{"formula": "orthorhombic TiNbSi4", "sg": "Amm2, no. 38", "xc": "PET-MAD-S 1.6 (machine-learned potential)", "bulk modulus [GPa]": 139}
{"formula": "HgSn2ZnSe4", "sg": "P4/nmm", "xc": "rVV10", "density [g/cm³]": 6.024, "mean distance to the nearest neighbour [Å]": 2.743, "lattice constant a [Å]": 5.288, "lattice constant c [Å]": 16.15, "mean distance from the Se site to its 4 nearest neighbours [Å]": 2.803}
{"formula": "thiogallate-type CdAl2S4", "case": "(110) plane strained biaxially by -1.2%", "xc": "PBE0@PBE", "calculated smallest direct gap [eV]": 4.641, "measured": "unstrained CdAl2S4 (I-4): band gap 3.82 eV (single crystal, 295 K, transmittance and reflectance)"}
{"formula": "trigonal ordered HgSe0.5Te0.5", "sg": "P3m1, no. 156", "xc": "PET-OMat-S (machine-learned potential)", "remark": "without LO-TO splitting", "highest zone-center phonon frequency [cm⁻¹]": 146}